Calculated properties

When InAl3As2Sb2 (P-4m2) is calculated with evGW0@r²SCAN, the theoretical largest energy gap near the Fermi level is 1.531 eV and the theoretical HOMO-LUMO energy gap ΔE_HL is 1.531 eV.
We ran r²SCAN on Si-site As (As_Si) in trigonal Y3Ag3Si2Ge (No. 157) (1 out of 6) and found that its lattice parameter a is 7.068 Å, its unit-cell parameter c is 4.219 Å, its mean dopant–neighbour distance over the 9 closest atoms is 2.934 Å and its change in average atomic volume is 0.145 %.
We ran PET-MAD-S 1.6 (machine-learned potential) on BaAuGe2 (Cmcm) and found that its wavenumber of the lowest-lying optical phonon at the Brillouin zone centre (negative if imaginary) is 48.94 cm-1.
We ran GGA-PBEsol on cubic NpB12 (No. 225) and found that its mean atomic volume is 8 A^3/atom.
We ran r²SCAN on Sc substituting for Zr in Mg3ZrCu4 (R-3m) (1 in 4) and found that its lattice parameter a is 4.462 Å, its unit-cell parameter c is 21.90 Å, its mean dopant–neighbour distance over the 8 closest atoms is 2.737 Å and its change in average atomic volume is -0.124 %.
When Co substituting for Ir in YIrZn (Cmcm) (1 in 12) is calculated with GGA-PBEsol, the DOS near E_F (about ±0.4 eV) is 0.517 states/eV per atom.
We ran HSEsol on the (100) facet of orthorhombic Ba2CdSb2 (No. 36) (9.7 Å thick) and found that its theoretical smallest direct gap is 1.068 eV.
When trigonal Co3CuSn6 (No. 156) is calculated with MACE-MPA-0 (machine-learned potential), the incompressibility is 92 GPa.
When a neutral N interstitial in Y4AsTe3 (Cmmm) (32-atom cell, from the pure elements) is calculated with r²SCAN+D3(BJ)-ATM+SOC (remark: doubtful: it includes the strain energy of another functional's geometry), the formation enthalpy is -1.4 eV.
When Ni-site Co (Co_Ni) (next to 6 Fe and 6 Ni) in trigonal Fe2Ni7 (No. 162) (1 out of 21) is calculated with r²SCAN, the lattice parameter a is 4.299 Å, the unit-cell parameter c is 6.082 Å, the mean dopant–neighbour distance over the 12 closest atoms is 2.482 Å and the change in average atomic volume is 0.073 %.
When a neutral native Sb interstitial (Sb_i) in orthorhombic Ra2MgSb2 (No. 72) (30-atom supercell, elemental reference states) is calculated with GGA-PBEsol (remark: doubtful), the formation enthalpy is 1.6 eV.
When a neutral vacant P site (Va_P) (site 3 of 4) in monoclinic Ga5Al3N4P4 (No. 6) (32-atom supercell, elemental reference states) is calculated with r²SCAN, the formation enthalpy is 2.3 eV.
When the (110) facet of tetragonal LaAuCuGa2 (No. 129) (4.3 Å thick) is calculated with r²SCAN, the average distance from each atom to its closest neighbor is 2.602 Å, the film thickness measured between the outermost atomic centers is 2.651 Å and the smallest interatomic separation is 2.451 Å.
When Sr-site La (La_Sr) (next to 12 Al and 4 Sr) in trigonal Sr3CaAl8 (No. 156) (1 out of 9) is calculated with GGA-PBEsol, the DOS near E_F (about ±0.4 eV) is 0.498 states/eV per atom.
When hexagonal Hf4GePN2 (No. 187) is calculated with HSE, the theoretical band gap is 0.0 eV.
We ran HISS on CaMg3Bi3 (R-3) and found that its DOS near E_F (about ±0.4 eV) is 0.443 states/eV per atom.
We ran r²SCAN on In-site Mo (Mo_In) in chalcopyrite CuInTe2 (1 out of 8) and found that its total magnetic moment per cell is 1 μ_B and its largest atomic spin magnetic moment is 0.878 μ_B.
We ran GGA-PBEsol on Ni-site Co (Co_Ni) (site 2 of 2) in rhombohedral TiNi3Si8 (No. 166) (1 out of 12) and found that its ΔE_sub is -0.7 eV.
When Si substituting for P (site 2 of 2) in B2PSb (R3m) (1 in 18) is calculated with LDA (remark: doubtful: it includes the strain energy of another functional's geometry), the ΔE_sub is 0.5 eV.
We ran vdW-DF2 on a sheet of AsS2 and found that its conduction band minimum below the vacuum level is 4.1 eV.
When tetragonal Pb2CdSnTe4 (No. 99) is calculated with r²SCAN, the DOS near E_F (about ±0.2 eV) is 0.064 states/eV per atom.
When Au3Cu (Pm-3m) is calculated with r²SCAN, the lattice parameter a is 4.011 Å. Measurements on it find a = 4.088 Å (diffraction).
When a neutral O interstitial in La6ZrO12 (R-3) (38-atom cell, from the pure elements) is calculated with LDA (remark: doubtful: it includes the strain energy of another functional's geometry), the formation enthalpy is -0.4 eV.
When the (010) facet of monoclinic Mg2Cd2HgS5 (No. 8) (6.1 Å thick) is calculated with HSE, the theoretical smallest direct gap is 3.053 eV.